Simulation summary

With rVV10, we obtain for monoclinic Bi2BaO4 [No. 12] a volume of 19.7 Å³ per atom.

With WC, we obtain for LuAgOS [Cmme] a conduction-band effective mass of 0.86 mₑ.

With PET-OMAD-S+D3(BJ) (machine-learned potential), we obtain for tetragonal In2GeS [No. 122] a volume of 26.7 Å³ per atom.

With DFT (PBEsol), we obtain for 15R-SiC ((11-20) biaxial strain, ε = +1.6%) a volume of 10.6 Å³ per atom. In the lab, unstrained SiC (P3m1) shows a volume of 10.35 Å³/atom (diffraction).